{"compound": "Ir6 Ta1 V1", "space_group": "P6̄m2, no. 187", "method": "RPA@r²SCAN", "E_form [eV/atom]": -0.63}
{"compound": "Cs3NaTe4", "space_group": "Immm", "method": "rMGGAC", "computed Eg [eV]": 1.02}
{"compound": "Be1 Mg3 S2 Te2", "space_group": "R3m, no. 160", "method": "optB88-vdW", "cell volume per atom [Å^3/atom]": 25.4}
{"compound": "Br1 Cl2 I1", "space_group": "P1̄, no. 2", "method": "HSE06+D3(BJ)", "cell volume per atom [Å^3/atom]": 31.1}
{"compound": "O2 Sb1 Ti3", "space_group": "P3̄m1, no. 164", "method": "r²SCAN+rVV10", "computed Eg [eV]": 0.00}
{"compound": "Al1 Fe3 Pt12", "space_group": "P4/mmm, no. 123", "system": "+0.75% biaxial strain parallel to (001)", "method": "EAM (force field)", "energy difference ΔE with respect to the unstrained lattice [meV per atom]": 1.191, "average of the two in-plane principal stresses (tension taken as positive) [GPa]": 1.778}
{"compound": "cubic double perovskite barium gadolinium niobate", "method": "TM", "cell volume per atom [Å^3/atom]": 15.4, "measured": "Ba2GdNbO6 (I4/m): volume = 15.33 Å³/atom (diffraction)"}
{"compound": "Ac2 O4 Zn1", "space_group": "I4/mmm, no. 139", "system": "+1% biaxial strain parallel to (001)", "method": "HSE06 hybrid DFT", "cell parameter a [Å]": 4.000, "c [Å]": 13.12, "ρ [g/cc]": 9.232, "mean nearest-neighbour distance [Å]": 2.220, "smallest first-neighbour distance of oxygen [Å]": 2.000, "longest O–neighbour distance in the first coordination sphere [Å]": 2.434}
{"compound": "Co2 Mo1 Ru3", "space_group": "P6̄m2, no. 187", "method": "MACE-MPA-0 (machine-learned potential)", "bulk elastic modulus [GPa]": 268}
{"compound": "C₉H₇As₃", "space_group": "P1̄, no. 2", "method": "HSE06+D3(BJ)", "computed Eg [eV]": 1.34}
{"compound": "tellurium hexafluoride (TeF₆)", "space_group": "Im3̄m, no. 229", "system": "at 6 gigapascals", "method": "PET-OMat-S+D3(BJ) (machine-learned potential)", "cell volume per atom [Å^3/atom]": 14.8}
{"compound": "Ba1 O8 Pb5 Zr1", "space_group": "Immm, no. 71", "method": "TASK", "computed Eg [eV]": 1.89}
{"compound": "Ca3C", "space_group": "Cmme", "method": "r2SCAN meta-GGA", "E_form [eV/atom]": 0.38}
{"compound": "Cd1 Cu2 Sc4 Zn1", "space_group": "R3̄m, no. 166", "system": "-0.75% biaxial strain parallel to (0001)", "method": "HSEsol+SOC", "computed Eg [eV]": 0.00}
{"compound": "Al1 Co8 Ga4 Mn3", "space_group": "Pm3̄m, no. 221", "method": "WC", "magnetization M [μ_B/atom]": 0.78}
{"compound": "Ti5Fe4Au", "space_group": "P4/mmm", "method": "SevenNet-0 (machine-learned potential)", "E_form [eV/atom]": -0.46}